According to DFT (PBEsol), Ga$_3$NSb$_2$ (I$\bar{4}$m2, No. 119) has a density of 5.946 g/cm3, a mean nearest-neighbour distance of 2.346 Å, a lattice parameter a of 3.897 Å, a c-axis lattice parameter of 17.16 Å and an average of the 4 shortest interatomic distances from the N site of 2.126 Å. At the DFT (PBE) level, HfNbC2 (Imma) shows a density of 10.35 g/cm3, a mean nearest-neighbour distance of 2.268 Å, a lattice parameter a of 6.443 Å, a length of lattice vector b of 9.122 Å and a c-axis lattice parameter of 6.451 Å. At the DFT (PBE) level, Sn2TiNbO6 (P4/mmm) shows a density of 6.101 g/cm3, a mean nearest-neighbour distance of 2.140 Å, a lattice parameter a of 4.011 Å, a c-axis lattice parameter of 8.022 Å and an average of the 6 shortest interatomic distances from the Ti site of 1.999 Å. At the DFT (PBE) level, ZrSi$_7$C$_8$ (P3m1, No. 156) shows a density of 3.567 g/cm3, a mean nearest-neighbour distance of 1.917 Å, a lattice parameter a of 3.141 Å, a c-axis lattice parameter of 20.92 Å and an average of the 4 shortest interatomic distances from the Zr site of 2.131 Å. At the DFT (PBE) level, LuSc6AlN8 (Pmm2) shows a density of 5.296 g/cm3, a mean nearest-neighbour distance of 2.223 Å, a lattice parameter a of 3.176 Å, a length of lattice vector b of 4.535 Å, a c-axis lattice parameter of 12.71 Å and an average of the 6 shortest interatomic distances from the Lu site of 2.294 Å. At the DFT (PBE) level, B-Ta$_2$O$_5$ shows a density of 8.449 g/cm3, a length of lattice vector b of 4.929 Å, a c-axis lattice parameter of 5.593 Å, a lattice angle β of the conventional cell of 103.2 deg and an average of the 6 shortest interatomic distances from the Ta site of 2.018 Å. Measurements on Ta2O5 (C2/c) find a = 12.785, b = 4.854, c = 5.528 Å (X-ray powder diffraction, on the paper's own axes). Measurements on Ta2O5 (phase not stated) find a density of 8.2 g/cm³ (printed as specific gravity). At the DFT (PBEsol) level, Ba2AgSb (Fm-3m) (-1.5% biaxial strain in the (001) plane) shows a density of 6.176 g/cm3, a mean nearest-neighbour distance of 3.532 Å, a minimum first-shell coordination distance d$_{min}$ of Sb of 3.532 Å, a distance from antimony to the furthest atom in its first coordination sphere of 3.532 Å and a lattice strain Δd/d$_0$ of the (001) planes of 1.052 %. At the r2SCAN meta-GGA level, HfVO$_4$ (R$\bar{3}$m, No. 166) shows a density of 8.355 g/cm3, a mean nearest-neighbour distance of 2.071 Å, a lattice parameter a of 3.474 Å, a c-axis lattice parameter of 16.74 Å and an average of the 8 shortest interatomic distances from the V site of 2.078 Å. According to DFT (PBEsol), Na$_2$KScF$_6$ (Fm$\bar{3}$m, No. 225) has a density of 2.324 g/cm3, a mean nearest-neighbour distance of 2.272 Å, a lattice parameter a of 8.869 Å and an average of the 6 shortest interatomic distances from the Sc site of 2.000 Å. At the r2SCAN meta-GGA level, AlB$_3$As$_4$ (P$\bar{4}$3m, No. 215) shows a density of 4.663 g/cm3, a mean nearest-neighbour distance of 2.162 Å, a lattice parameter a of 5.038 Å and an average of the 4 shortest interatomic distances from the B site of 2.139 Å. At the DFT (PBEsol) level, PtCu$_3$ (R$\bar{3}$m, No. 166) shows a density of 12.76 g/cm3, a mean nearest-neighbour distance of 2.535 Å, a lattice parameter a of 2.644 Å, a c-axis lattice parameter of 24.87 Å and an average of the 12 shortest interatomic distances from the Cu site of 2.597 Å. According to rev-vdW-DF2, SiPI (P3m1, No. 156) has a density of 4.289 g/cm3, a mean nearest-neighbour distance of 2.544 Å, a lattice parameter a of 3.611 Å, a c-axis lattice parameter of 6.376 Å and an average of the 3 shortest interatomic distances from the P site of 2.322 Å. According to rev-vdW-DF2, HfSeTe (P-6m2) has a density of 7.805 g/cm3, a mean nearest-neighbour distance of 2.799 Å, a lattice parameter a of 3.743 Å, a c-axis lattice parameter of 13.51 Å and an average of the 6 shortest interatomic distances from the Hf site of 2.799 Å. According to rev-vdW-DF2, LiAuTaBr$_6$ (R3, No. 146) has a density of 5.908 g/cm3, a mean nearest-neighbour distance of 2.579 Å, a lattice parameter a of 6.768 Å, a c-axis lattice parameter of 18.37 Å and an average Br-site bond length (first coordination sphere) of 2.643 Å. At the r2SCAN meta-GGA level, Ta$_3$CP$_2$ (Amm2, No. 38) shows a density of 10.79 g/cm3, a mean nearest-neighbour distance of 2.258 Å, a lattice parameter a of 6.463 Å, a length of lattice vector b of 10.10 Å, a c-axis lattice parameter of 5.820 Å and an average of the 5 shortest interatomic distances from the P site of 2.484 Å. According to DFT (PBE), Hf$_2$TiNb$_2$N$_5$ (I4mm, No. 107) has a density of 10.00 g/cm3, a mean nearest-neighbour distance of 2.178 Å, a lattice parameter a of 3.137 Å, a c-axis lattice parameter of 22.29 Å and an average of the 6 shortest interatomic distances from the Ti site of 2.214 Å.